Calculations on monoclinic Ta₂Nb₂Ru₅Co in Cm, monoclinic (Cm configuration, 60% heteroatomic pairs) with r²SCAN yield a calculated band gap of 0.00 eV.
Calculations on NiLiAs in F-43m with r²SCAN yield an elastic constant C44 of 35.83 GPa, a Poisson's ratio (Hill average) of 0.343, a longitudinal speed of sound in a polycrystal of 5.051 km/s, a transverse speed of sound in a polycrystal of 2.472 km/s and an elastic Debye temperature of 342.7 K.
With GGA-PBEsol, we obtain for tetragonal MgZn₄STe₄ in I4̄m2, tetragonal an elastic Debye temperature of 228.0 K.
With PET-OMat-S (machine-learned potential), we obtain for orthorhombic Ag₂HgGeSeTe₃ in Ama2, orthorhombic a transverse speed of sound in a polycrystal of 1.440 km/s and an elastic Debye temperature of 152.0 K.
Calculations on CdBiSeS in R3m with GGA-PBEsol (remark: doubtful) yield a mean Fermi velocity of 6.031 10⁵ m/s.
Calculations on tetragonal ScPt₂Ga₇ in I4/mmm, tetragonal (biaxially strained by -2.4% in the (110) plane) with r²SCAN yield a strain normal to the (110) plane of 3.248 %.
Calculations on tetragonal AuCuBi₂O₂Se₂ in P4̄m2, tetragonal with LAK yield a formation energy of -0.63 eV/atom.
Calculations on BeTe in F-43m with GGA-PBEsol yield a calculated smallest direct gap of 3.593 eV. In the lab, BeTe (F-43m) shows a smallest direct gap of 4.1 eV (298 K).
Calculations on Mo2Ru3Ni3 in P-6m2 with r²SCAN yield a density of states within about 0.2 eV of the Fermi level of 0.771 states/eV per atom.
Calculations on cubic nickel germanide in P2₁3, cubic (ε_[111] = -2%, uniaxial) with PET-MAD-S 1.6 (machine-learned potential) yield a volume of 12.8 Å³/atom. In experiments on unstrained NiGe (Pnma), the volume is 13.40 Å³/atom (diffraction).
Calculations on orthorhombic YScInN₃ in Imm2, orthorhombic (ε_[001] = -0.75%, uniaxial) with MS2 yield a volume of 12.8 Å³/atom.
Calculations on trigonal U₂PN₂ in P3̄m1, trigonal with HSE12 yield a density of states within about 0.2 eV of the Fermi level of 0.257 states/eV per atom, a spin polarisation near the Fermi level of 100 % and a largest spin moment on one atom of 1.309 μB. Experiment gives U2PN2 (P-3m1) an ordered moment of 1.7 μB (for U, 4 K, neutron diffraction).
Calculations on SnBr2 in Pnma (+3% uniaxial strain along [001]) with evGW@r2SCAN yield a calculated smallest direct gap of 3.786 eV. In the lab, unstrained SnBr2 (Pnma) shows a band gap of 3.5 eV (single crystal, 300 K, optical absorption).
Calculations on tetragonal BaSrHf₂O₆ in P4/mmm, tetragonal with r²SCAN yield a volume of 14.1 Å³/atom.
Calculations on Au6Sn2Bi3Sb in Amm2 (-0.8% uniaxial strain along [001]) with PET-MAD-S 1.6 (machine-learned potential) yield a volume of 24.3 Å³/atom.
With SevenNet-0 (machine-learned potential), we obtain for rhombohedral PtHgF₆ in R3̄, rhombohedral (ε_[0001] = -1.6%, uniaxial) an energy relative to the unstrained cell of 0.279 meV/atom and a uniaxial stress, positive in tension of -0.349 GPa.